DFT results

Tersoff (force field) predicts that ZB GaAs (+2.4% axial strain in the [111] direction) (remark: without LO-TO splitting) has a highest Γ-point phonon frequency of 345 cm^-1. Measurements on unstrained GaAs (F-43m) find a highest zone-centre phonon of 268.2 cm⁻¹ (far-infrared ellipsometry).